## B<sub>4</sub>BaHf<sub>2</sub>O<sub>12</sub>Pb in #2
hybrid DFT (HSE06) results
calculated band gap: 5.82 eV

## AgIn<sub>2</sub>SbTe<sub>2</sub> in #119
hybrid DFT (HSE06) results
calculated band gap: 0.50 eV

## AgO<sub>3</sub>V in #161
DD-r²SCANH with spin-orbit coupling results
calculated band gap: 2.72 eV

## N<sub>6</sub>Sr in #70
PBE0 results
calculated band gap: 5.75 eV

## Ge<sub>2</sub>Mg<sub>3</sub>S<sub>6</sub>Sn in #164
HSE06+D3 results
calculated band gap: 0.20 eV

## B<sub>4</sub>Be<sub>4</sub>O<sub>21</sub>Si<sub>4</sub>Sr<sub>3</sub> in #4
hybrid DFT (HSE06) results
calculated band gap: 7.66 eV

## AlAs<sub>2</sub>Ga<sub>3</sub>Li<sub>2</sub>Te<sub>4</sub> in #115
r²SCAN+rVV10 results
calculated band gap: 1.23 eV

## CaMg2N2 in P-3m1, start: r²SCAN
GW (G0W0 from r²SCAN) results
calculated band gap: 3.79 eV
lab value: band gap = 3.2 eV (trigonal P-3m1, powder, 300 K, diffuse reflectance)